Calculations on WMo3 (R-3m) with DFT-PBE yield a DOS near E_F (about ±0.2 eV) of 0.586 states/eV per atom and a ⟨v_F⟩ of 7.382 10⁵ m/s. Calculations on tetragonal Sn-Al compound SnAl7 (P4/mmm) with optB86b-vdW (remark: doubtful) yield a DOS near E_F (about ±0.2 eV) of 0.393 states/eV per atom. With DFT (LDA), we obtain for cubic Pt-Au compound PtAu4 (Im-3m) (remark: doubtful) a DOS near E_F (about ±0.2 eV) of 0.466 states/eV per atom. With PET-OMAD-S (machine-learned potential), we obtain for CdZnSSe (R3m) an E_f of -0.66 eV/atom. Calculations on trigonal hafnium molybdenum chromium nitride (Hf3Mo2CrN6) (P3m1) (ε_[11-20] = +2%, uniaxial) with DFT-r2SCAN (remark: not the ground state) yield a calculated energy gap of 0.00 eV. With MACE-MPA-0+D3(BJ) (machine-learned potential), we obtain for hexagonal MoSSe (P63mc) a wavenumber of the lowest-lying optical phonon at the Brillouin zone centre (negative if imaginary) of 22.67 cm⁻¹. With DFT-PBEsol, we obtain for tetragonal strontium hafnium zirconium oxide (Sr3HfZrO7) (I4mm) an electron band mass of 0.52 mₑ. With DFT-PBEsol, we obtain for orthorhombic Ti-Ta-Co-Al compound TiTaCo2Al8 (Imm2) a magnetic moment of 0.06 μB/atom. Calculations on YGa2N3 (P3m1) with DFT-PBE yield an electron band mass of 0.16 mₑ. With rigid-ion Morse (force field), we obtain for CrFe3O6 (R3) (+2% biaxial strain in the (0001) plane, other dimensions held) an E_strained − E_unstrained of 12.61 meV per atom and a mean in-plane stress σ_∥ (positive = tensile) of 10.11 GPa. Calculations on zinc-blende CuCl (F-43m) with GFN1-xTB (tight binding) yield a B_0 of 60 GPa. In experiments on it, the bulk modulus is 38.1 GPa (powder, high-pressure neutron diffraction). With DFT-PBEsol, we obtain for monoclinic V2NPO (P2/m) a volume per atom of 14.5 Å^3/atom.